Computed values

Pt₅Zn₃ (#65), +1% strain applied along the [001] axis by MACE-MPA-0 (machine-learned potential) -> strain energy 0.607 meV/atom, uniaxial stress (tension positive) 1.325 GPa
Ti₆C₃S₂ (#12), biaxially strained by -1% in the (100) plane by r2SCAN -> longest C–neighbour distance in the first coordination sphere 2.169 angstrom, ε_⊥ (normal to the (100) plane) 0.689 %
Cd2In3MnS8 (R-3m) by MS2 -> ΔH_f -0.68 eV/atom
PbMg₂Zn₂SeTe₄ (#8) by PET-OMat-S+D3(BJ) (machine-learned potential) -> G_H 15.33 GPa, isotropic Young's modulus in the Voigt–Reuss–Hill (VRH) scheme 40.76 GPa, Poisson's ratio (Voigt–Reuss–Hill average) 0.329, v_L (polycrystal) 3.351 km s⁻¹, S-wave velocity of the polycrystalline material 1.691 km s⁻¹, Debye temperature Θ_D from the average sound velocity 181.2 K
CoCr₂TiSe₆ (#146) by r2SCAN -> ρ 5.837 g cm⁻³, avg. NN distance r_NN 2.469 angstrom, a 6.281 angstrom, c-axis length 17.10 angstrom, average Co-site bond length (6 nearest neighbors) 2.448 angstrom
Ni₆AlTe₂ (#107) by HSE06 -> calculated energy band gap 0.00 eV
InBiTa₂O₈ (#82) by CHGNet 0.3.0+D3(BJ) (machine-learned potential) -> average volume per atom 12.5 Å³ per atom
Ru₃Co₂ (#139), +2.4% strain applied along the [001] axis by HSE06 (remark: doubtful: the cells may be in different spin or electronic states, so their differences needn't come from the stated change) -> DOS within ~0.2 eV of E_F 0.517 states/eV per atom, spin polarization P close to the Fermi level 7.04 %, largest on-site spin moment 2.128 μB
Ta₂Pt₃S₆Se₄ (#156) by r2SCAN+D3(BJ) -> ρ 7.929 g cm⁻³, avg. NN distance r_NN 2.469 angstrom, a 3.533 angstrom, c-axis length 28.19 angstrom, average Ta-site bond length (6 nearest neighbors) 2.550 angstrom
AgGaTe2 (I-42d) by r2SCAN -> average volume per atom 30.6 Å³ per atom [measured: volume 29.51 Å³/atom (diffraction)]
SrIn (#63) by HSE12s -> incompressibility 27 GPa
ordered CoSi₀.₅Ge₀.₅ (#8), -0.8% strain applied along the [001] axis by r2SCAN -> longest Si–neighbour distance in the first coordination sphere 2.838 angstrom, average lateral strain 0.250 %
Ru₂Ir₄CoCu (#21) by PBEsol -> DOS within ~0.2 eV of E_F 1.238 states/eV per atom, spin polarization P close to the Fermi level -0.62 %, largest on-site spin moment 0.231 μB
NiRu₇ (#225) by SevenNet-0 (machine-learned potential) -> incompressibility 277 GPa
β-Zn2V2O7 (C2/m) by HSE06 -> average volume per atom 12.6 Å³ per atom [measured: volume 12.71 Å³/atom (diffraction)]
Mg₂LuWO₆ (#12) by PBEsol -> ΔH_f -2.62 eV/atom